Simulation summary

When TlCuFe2Se2S2 [P2] is calculated with DFT (r2SCAN), the computed bandgap is 0.96 eV. We ran DFT (r2SCAN) on the yttrium niobium carbide YNb3C3 [No. 1] and found that its average volume per atom is 13.9 A^3/atom. When Be3P2 [P-3m1] is calculated with DFT (r2SCAN), the average volume per atom is 13.4 A^3/atom. We ran r²SCAN+rVV10 on Na5Nd3Bi2O10 [P-1] (remark: 4f moments left out) and found that its magnetic moment is 0.00 μ_B/atom. We ran DFT (r2SCAN) on the (01-12) face of Li-Pm-Tl-Al compound Li4Pm2TlAl [No. 166] and found that its surface energy is 0.98 J/m2. We ran DFT (r2SCAN) on the titanium manganese hydride TiMnH [No. 51] and found that its shear modulus of elasticity is 59 GPa and its modulus of elasticity in tension is 147 GPa. We ran hybrid DFT (HSE06) on ReSi18(NH)9(NH2)N20 [No. 1] and found that its computed minimum direct band gap is 2.81 eV. We ran DFT (r2SCAN) on the Hf-In-Ga compound Hf3In2Ga [No. 25] and found that its average volume per atom is 20.3 A^3/atom. We ran DFT (r2SCAN) on CrFeGe [Pnma] (no spin) and found that its average volume per atom is 11.7 A^3/atom. We ran DFT-PBEsol on the nickel palladium telluride Ni2Pd7Te [No. 147] (remark: the magnetic order is undecided) and found that its magnetic moment is 0.21 μ_B/atom. We ran DFT (r2SCAN) on ordered Ba0.4Sr0.6O [No. 12] and found that its density is 5.46 g/cm³, its E_compound − E_competing phases is 23 meV atom⁻¹ and its energy of cohesion is 5.23 eV/atom. When the cobalt iridium sulfide CoIr2S5 [No. 2] is calculated with r²SCAN+rVV10, the magnetic moment is 0.12 μ_B/atom. We ran DFT (r2SCAN) on a gamma-CuI(100) slab [No. 216] (remark: may be polar) and found that its surface energy is 0.97 J/m2. When Ca2SiO4 [Pna21] is calculated with DFT (r2SCAN), the K0 is 95 GPa. In the lab, Ca2SiO4 (P21/c) shows a bulk modulus of 103 GPa (powder). When a Nowotny–Juza LiMgAs(110) slab is calculated with DFT (r2SCAN), the surface energy is 0.75 J/m2. When the strontium iron carbide SrFeC [No. 14] is calculated with DFT (r2SCAN), the density is 5.02 g/cm³, the E_compound − E_competing phases is 197 meV atom⁻¹ and the energy of cohesion is 4.59 eV/atom. When Cd6BeCoCr16S32 [P3m1] (transition: Curie) is calculated with r²SCAN fit to orders, Monte Carlo, the Curie temperature from exchange parameters fitted to energies of magnetic configurations is 234 K. When a Zr5CSb3(11-20) slab [No. 193] is calculated with DFT (r2SCAN), the vacuum work function is 4.17 eV. When ordered MgSn0.5Ge0.5O3 [No. 146] (spin-paired calculation) is calculated with r²SCAN+U+rVV10, the formation enthalpy is -2.41 eV/atom. When the Ti-W compound Ti5W [No. 65] is calculated with DFT (r2SCAN), the magnetic moment is 0.73 μ_B/atom. When the hafnium telluride Hf3Te5 [No. 12] is calculated with r²SCAN+rVV10, the magnetic moment is 0.00 μ_B/atom. When ErYO2(SeO4) [No. 2] is calculated with r²SCAN+rVV10, the average volume per atom is 12.7 A^3/atom. When NaV4S8 [Cm] is calculated with DFT (r2SCAN), the average volume per atom is 20.8 A^3/atom. When SrCeBiAuO6 [P2/m] is calculated with DFT (r2SCAN) (remark: with spin-orbit coupling), the E_compound − E_competing phases is 87 meV atom⁻¹. We ran DFT (r2SCAN) on Cr2N [Pnnm] and found that its K0 is 134 GPa. As measured, Cr2N (P-31m) has a bulk modulus of 275 GPa. We ran DFT (r2SCAN) on BaZnPtTe3 [P2/m] and found that its density is 7.15 g/cm³, its E_compound − E_competing phases is 91 meV atom⁻¹ and its energy of cohesion is 3.62 eV/atom. We ran DFT (r2SCAN) on the (100) face of Rb-Au compound RbAu [No. 225] and found that its ionization energy is 5.09 eV. We ran derived from r²SCAN and from the RPA on formation and cohesion (on r²SCAN's orbitals) on the strontium palladium fluoride SrPdF6 [No. 148] and found that its shift in formation energy E_f on going from DFT to RPA is 0.17 eV/atom. We ran DFT (r2SCAN) on MgCuZn3 [P31] and found that its density is 6.45 g/cm³, its E_compound − E_competing phases is 12 meV atom⁻¹, its energy of cohesion is 2.15 eV/atom and its DOS at the Fermi level is 0.21 per eV per atom. We ran PBEsol+DMFT at 600 K on NiRuCl6 [R3] (double counting: following, kelvin: 600) and found that its proportion of states on the magnetic ions at that gap's poorer edge is 72 %. We ran DFT (r2SCAN) on Ti2ON2 [C2/c] and found that its density is 4.48 g/cm³, its E_compound − E_competing phases is 112 meV atom⁻¹ and its energy of cohesion is 6.44 eV/atom. We ran DFT (r2SCAN) on Cs3Fe2GaO6 [P21] and found that its magnetic moment is 0.00 μ_B/atom.